DFT results

crystal & space group & system & theory & remark & result & experiment \\
\hline
CsVF₅ & Pmc2₁ & - & PBE+U & - & volume 18.9 Å³/atom & - \\
hexagonal lanthanum oxide & P3̄m1 & at 3 GPa & PET-MAD-S 1.6 (machine-learned potential) & - & volume 15.9 Å³/atom & La2O3 (Ia-3) at ambient pressure: volume = 18.62 Å³/atom (diffraction) \\
NaInB₂C₂ & P3̄m1 & - & DFT-PBE & doubtful: it includes the strain energy of another functional's geometry & formation energy 0.21 eV/atom & - \\
TaNb₂CN₂ & Immm & +0.5% uniaxial strain along [010] & DFT-PBEsol & - & lattice constant a 3.116 Å; lattice constant b 4.420 Å; lattice constant c 9.343 Å; density 10.50 g/cm³; mean distance to the nearest neighbour 2.178 Å; shortest distance from C to its first shell of neighbours 2.166 Å & - \\
WTiO₄ & Cmmm & +1% biaxial strain in the (010) plane & DFT-PBEsol & - & density of states within about 0.2 eV of the Fermi level 0.612 states/eV per atom; energy relative to the unstrained cell 3.935 meV/atom; mean in-plane stress, positive in tension 6.093 GPa & - \\
TaAlN₂ & P3̄m1 & - & DFT (r2SCAN) & - & density of states within about 0.2 eV of the Fermi level 0.201 states/eV per atom; mean Fermi velocity 5.432 10⁵ m/s & - \\
ordered Zr₀.₅Ti₀.₅O₂ & Cm & +1.2% biaxial strain in the (010) plane & DFT-PBEsol & - & lattice constant a 12.84 Å; lattice constant b 3.822 Å; lattice constant c 6.865 Å; density 4.182 g/cm³; mean distance to the nearest neighbour 1.915 Å; shortest distance from Ti to its first shell of neighbours 1.785 Å & unstrained Zr0.5Ti0.5O2 (orthorhombic, Pbcn): density = 5.15 g/cm³ (theoretical density from unit cell) \\
AgCuAl₃ & Cm & +2.4% uniaxial strain along [100] & DFT (r2SCAN) & - & lattice constant a 9.016 Å; lattice constant b 2.861 Å; lattice constant c 6.868 Å; density 5.505 g/cm³; mean distance to the nearest neighbour 2.647 Å; shortest distance from Cu to its first shell of neighbours 2.619 Å & - \\
SnWS₄ & P3m1 & - & SCAN & - & calculated band gap 0.00 eV & - \\
Sc₂Ge₂Se₅ & P3̄m1 & - & rVV10 & without LO-TO splitting & highest zone-center phonon frequency 264 cm-1 & - \\
In₈SeSTe₆ & Cmm2 & at 3 GPa & DFT (r2SCAN) & - & longest distance from Te to its first shell of neighbours 2.815 Å; change in volume -10.09 % & - \\
potassium tantalate (KTaO₃) & Pm3̄m & -1.6% biaxial strain in the (001) plane & PBE0@PBE & - & calculated smallest direct gap 5.222 eV & unstrained KTaO3 (Pm-3m): smallest direct gap = 4.35 eV (single crystal, spectroscopic ellipsometry) \\
CaCNSb & R3m & - & PBE0@PBE & - & calculated smallest direct gap 2.033 eV & - \\
ReMnPt₄Ga₂ & R3̄m & at 1.5 GPa & DFT-PBEsol & - & spin polarisation near the Fermi level -7.74 % & - \\
Sn₃HfO₈ & Pmmm & - & DFT-PBEsol & - & hole mass (harmonic mean over directions) 1.514 m_e & - \\
GdOBr & P4/nmm & -3% biaxial strain in the (001) plane, other dimensions held & hybrid DFT (HSE06) & - & calculated band gap 5.47 eV & - \\
ReRu₂Si & Fm3̄m & - & DFT-PBEsol & - & density of states within about 0.2 eV of the Fermi level 1.432 states/eV per atom; mean Fermi velocity 2.337 10⁵ m/s; spin polarisation near the Fermi level 20.14 %; largest spin moment on one atom 0.389 μB & - \\
InGaAl₂O₆ & R3 & -1% uniaxial strain along [0001] & vdW-DF-cx & - & calculated band gap 3.27 eV & - \\
CoPdGe₂ & P2₁ & -3% biaxial strain in the (001) plane & DFT (r2SCAN) & - & calculated band gap 0.00 eV & - \\
IrNi₇Si₈ & Cm & at 4 GPa & DFT-PBE & - & density of states within about 0.4 eV of the Fermi level 0.259 states/eV per atom & - \\
Ge₁₃C₃ & Cm & - & MACE-MPA-0 (machine-learned potential) & - & bulk modulus 89 GPa & - \\
ordered Sc₀.₅In₀.₅N & P6̄m2 & - & SCAN & - & hole mass (harmonic mean over directions) 0.607 m_e & - \\
FePd & P63/mmc & -1% biaxial strain in the (0001) plane & SevenNet-l3i5 (machine-learned potential) & - & volume 14.0 Å³/atom & - \\
InGaAl₂P₄ & P4̄m2 & - & DFT-PBE & doubtful & mean electron effective mass 0.20 m_e & - \\